* CdMgTe3Zn in R3m: HSE06 E_form -0.74 eV atom⁻¹
* GeLi2Se3 in Cc: r2SCAN lowest Γ-point phonon frequency excluding acoustic modes (imaginary reported as negative) 52.80 cm⁻¹
* CaZn4O5 in I4/mmm: MACE-MPA-0 (machine-learned potential) (remark: without LO-TO splitting) highest optical phonon frequency at Γ 534 cm⁻¹
* CdHfO3 in R3c: MACE-MPA-0 (machine-learned potential) E_form -2.69 eV atom⁻¹
* Be4SeTe3 in Amm2: HSE06 cell volume per atom 22.0 Å3/atom
* LaYAuZn in F-43m: mBEEF density of states N(E) averaged over approximately EF ± 0.2 eV 0.614 states/eV per atom, mean Fermi velocity ⟨vF⟩ 5.134 10⁵ m/s
* Te4Ti5Zr in Cmmm: r²SCAN+D3(BJ) cell volume per atom 22.2 Å3/atom
* InN5Sc2Y2 in C2/m: WC calculated min. direct gap 1.195 eV
* O5Sr2Y2 in C2/m: PBEsol lowest Γ-point phonon frequency excluding acoustic modes (imaginary reported as negative) 104.8 cm⁻¹, average ε∞ 3.957, orientationally averaged refractive index in the long-wavelength limit 1.989
* BaO6Ta2 in Pbam: PET-OMat-S+D3(BJ) (machine-learned potential) bulk elastic modulus 129 GPa
* Sc2SiSe in R-3m: r²SCAN+D3(BJ)-ATM E_form -1.36 eV atom⁻¹
* Mo3PdSe8 in R-3: MACE-MPA-0 (machine-learned potential) lowest Γ-point phonon frequency excluding acoustic modes (imaginary reported as negative) 40.83 cm⁻¹
* HfSnTe4 in P3m1: rVV10 lowest Γ-point phonon frequency excluding acoustic modes (imaginary reported as negative) 14.81 cm⁻¹
* AuCaLi in Imm2, on the lattice of CaAuAg: r2SCAN density of states N(E) averaged over approximately EF ± 0.2 eV 0.444 states/eV per atom
* cubic Na3Sb in Fm-3m: TPSS cell volume per atom 26.6 Å3/atom; vs experiment: Na3Sb (P63/mmc): volume 29.48 Å³/atom (diffraction)
* Rb2TlInO4 in P2/m: PBEsol bulk elastic modulus 87 GPa
* Ge4SnTe5 in Immm: r2SCAN cell volume per atom 27.8 Å3/atom
* Ru in R-3m: HSE06 density of states N(E) averaged over approximately EF ± 0.2 eV 0.653 states/eV per atom, mean Fermi velocity ⟨vF⟩ 6.831 10⁵ m/s
* KNaO5S2 in P2_1/m: r2SCAN Debye temperature ΘD from the average sound velocity 180.6 K
* Cu2S4V in P-42m, +1.6% biaxial strain in the (001) plane: rVV10 (remark: without LO-TO splitting) highest optical phonon frequency at Γ 438 cm⁻¹
* Ag2S3Si in Cmc2_1: LDA orientationally averaged effective hole mass (harmonic average) 0.753 mₑ, Voigt–Reuss–Hill shear modulus 19.23 GPa, aggregate Young's modulus Y (VRH) 52.87 GPa, highest zone-center phonon frequency of the computed cell 568.5 cm⁻¹, Poisson's ratio (Voigt–Reuss–Hill average) 0.375, polycrystalline longitudinal sound velocity 4.509 km s⁻¹
* ilmenite-type GeMgO3 in R-3, +3% biaxial strain in the (10-10) plane: MACE-MPA-0+D3(BJ) (machine-learned potential) lowest Γ-point phonon frequency excluding acoustic modes (imaginary reported as negative) 176.0 cm⁻¹
* AgNaS in P6_3/mmc: HSE06 cell volume per atom 20.7 Å3/atom
* Cu2ZnCl4 in P-42m, on the lattice of Cu2ZnBr4: HSE06 average nearest-neighbor distance 2.368 angstrom, mean bond length between the Cl site and its 3 nearest neighbours 2.411 angstrom
* Al3BN4 in P-43m, at 1.5 GPa: r2SCAN ε(0) 9.5
* GeS2Se2Sn5Te2 in Cm: optB88-vdW (remark: doubtful: the gap is so narrow that the bands may be inverted) orientationally averaged effective hole mass (harmonic average) 0.118 mₑ
* NiO2Sb in C222_1: PBEsol cell volume per atom 13.3 Å3/atom
* MgYCu2 in Fm-3m: WC lowest Γ-point phonon frequency excluding acoustic modes (imaginary reported as negative) 90.04 cm⁻¹
* scheelite-type MoO4Sr in I4_1/a, +1.5% biaxial strain in the (001) plane: r2SCAN cell volume per atom 14.9 Å3/atom; vs experiment: unstrained MoO4Sr (I41/a): volume 14.55 Å³/atom (diffraction)
* Cd2GeN4Si in I-4, on the lattice of Zn2GeSiN4: DD-RSH-CAM calculated electronic band gap 3.93 eV
* Ti4TaV3Mn2 in Amm2: PBEsol cell volume per atom 14.1 Å3/atom
* NaS in Cmce: LDA cell volume per atom 20.3 Å3/atom; vs experiment: NaS (R-3m): volume 26.23 Å³/atom (diffraction)